Calculated properties

formula  space group  case  theory  remark  result  lab value
NiCo4Si10  Immm, #71  [100]–[001] shear strain: +5.4%  DFT (PBEsol)  -  density of states within about 0.4 eV of the Fermi level 0.280 states/eV per atom; energy relative to the unstrained cell 5.836 meV/atom; shear stress 2.817 GPa  -
cubic perovskite TaKO3  -  uniaxial ε_[111] = -4.5%, ε_⊥ = 0  DFT (PBE)  doubtful: the result may have an error that comes from the set-up or the analysis  electron effective mass 0.39 electron masses  unstrained TaKO3 (perovskite, Pm-3m): electron mass 0.8 m_e (density-of-states, Seebeck coefficient)
PbSb2O6-type SrSb2O6  P-31m  -3.6% biaxial strain in the (0001) plane  LAK  -  energy relative to the unstrained cell 38.24 meV/atom; mean in-plane stress, positive in tension -11.69 GPa  -
NbO2  P42/mnm, #136  constrained to the VO2 lattice  DFT (PBEsol)  -  density of states within about 0.2 eV of the Fermi level 0.483 states/eV per atom  -
CdPbSSe  P4/mmm, #123  -  DFT (PBEsol)  -  lowest optical phonon at the zone centre (negative if imaginary) -46.32 cm⁻¹  -
AlAuK2I6  P4/mmm, #123  P = 2 GPa  PET-OMAD-S (machine-learned potential)  -  volume 34.3 Å³ per atom  -
Bi2Sn2Ni3  Cm, #8  P = 6 GPa  DFT (PBEsol)  -  density of states within about 0.2 eV of the Fermi level 0.407 states/eV per atom  -
Ni3Fe2Mn  P4/mmm, #123  +0.8% biaxial strain parallel to (001)  r²SCAN+rVV10  -  density of states within about 0.2 eV of the Fermi level 0.546 states/eV per atom; spin polarisation near the Fermi level -37.37 %; largest spin moment on one atom 3.278 μB  -
Ti2HfCN2  P-3m1, #164  -  DFT (PBE)  -  density of states within about 0.2 eV of the Fermi level 0.331 states/eV per atom  -
Li2TaNbO6  C2/m  -  DFT (LDA)  -  volume 11.4 Å³ per atom  -
C15 Fe2Zr  Fd-3m, #227  -  EAM (force field)  -  shear modulus (Hill average) 101.8 GPa; Young's modulus (Hill average) 262.9 GPa; elastic constant C11 328.6 GPa; elastic constant C12 149.5 GPa; elastic constant C44 111.0 GPa; Poisson's ratio (Hill average) 0.291  shear modulus 75.6 GPa (C15 Laves, polycrystal, corrected for porosity, ultrasonic pulse-echo), Young's modulus 186 GPa (polycrystal, sound velocities), Poisson's ratio 0.26 (polycrystal, derived from the sound-velocity E and G of Okada et al.)
NbZr2N3  P-3m1, #164  -  DFT (PBE)  -  computed band gap 0.00 eV  -
ZrHfS4  -  freestanding sheet  DFT (PBE)  -  ionization energy 6.35 eV  -
NbLi5O5  C2/m, #12  -  DFT (PBEsol)  -  mean distance from the Nb site to its 6 nearest neighbours 1.985 Å  -
Sn2SSe3  P-3m1  P-3m1 order with 12% unlike pairs  PBE+D3(BJ)  -  energy relative to the P3m1 order 0.232 meV/atom  -
SnCuNi2  Amm2, #38  [010]–[001] shear strain: +1.12%  DFT (PBE)  -  density of states within about 0.2 eV of the Fermi level 0.630 states/eV per atom; energy relative to the unstrained cell 0.234 meV/atom; shear stress 0.524 GPa  -
WTe2  -  freestanding sheet  optB86b-vdW  -  work function 4.52 eV  -
beta-Si3N4  -  -0.8% biaxial strain parallel to (0001)  PBE+D3  -  computed smallest direct gap 4.331 eV  unstrained Si3N4 (Fd-3m): band gap 5.05 eV
Ti2PdAg  Pmm2  -  DFT (PBEsol)  -  density 8.241 g/cm³; mean distance to the nearest neighbour 2.746 Å; lattice constant a 2.746 Å; lattice constant b 4.626 Å; lattice constant c 4.918 Å; mean distance from the Ag site to its 12 nearest neighbours 2.805 Å  -
L21 ZnNi2Ge  -  P = 6 GPa  RPBE  -  volume 12.4 Å³ per atom  -
In2Ga2P3Sb  Amm2  Pm order  PBE0  doubtful: it includes the strain energy of another functional's geometry  energy relative to the Amm2 order 3.131 meV/atom  -
PbO  -  sheet, on the lattice of SnO  DFT (PBEsol)  doubtful: it relaxed to a cell whose proportions differ from the given one's by over 8%; without LO-TO splitting  highest zone-center phonon 529 cm⁻¹  -
Ba3ZrTi2O9  P4/mmm  -3.6% biaxial strain in the (001) plane, other dimensions held  DFT (PBEsol)  -  energy relative to the unstrained cell 51.84 meV/atom; mean in-plane stress, positive in tension -18.71 GPa  -
kalsilite (AlKSiO4)  P63, #173  +1% biaxial strain parallel to (0001)  DFT (PBE)  -  volume 15.2 Å³ per atom  unstrained AlKSiO4 (P63): volume 14.35 Å³/atom (diffraction)
Si2CO6  C222, #21  P = 5 GPa  AM05  doubtful  hole mass (harmonic mean over directions) 2.132 m_e  -
GaInS2  -  freestanding sheet  DFT (PBE)  doubtful  electron affinity 4.68 eV  -
Fe3Co  P4/mmm, #123  +0.75% biaxial strain parallel to (001)  MACE-MPA-0 (machine-learned potential)  -  energy relative to the unstrained cell 1.275 meV/atom; mean in-plane stress, positive in tension 2.322 GPa  -
TiZrPb2O6  P4/mmm, #123  -  DFT (PBE)  -  hole mass (harmonic mean over directions) 0.457 m_e  -
BAs  F-43m, #216  constrained to the BP lattice  DFT (r2SCAN)  without LO-TO splitting  highest zone-center phonon 815 cm⁻¹  unstrained BAs (zinc blende, F-43m): highest zone-centre phonon 698 cm⁻¹ (single crystal, 294 K, Raman spectroscopy)
TiAl2BaO6  I-42m, #121  -  DFT (PBEsol)  -  formation energy -2.76 eV per atom  -
InBNSb  Cm, #8  -  PET-MAD-S 1.6 (machine-learned potential)  -  formation energy 0.34 eV per atom  -
MnP-type IrSi  Pnma, #62  -  DFT (PBEsol)  -  lattice constant a 5.533 Å; lattice constant b 3.243 Å; lattice constant c 6.261 Å; density 13.03 g/cm³; mean distance to the nearest neighbour 2.412 Å  a = 5.546 Å (powder, on the paper's own axes), density 13.1 g/cm³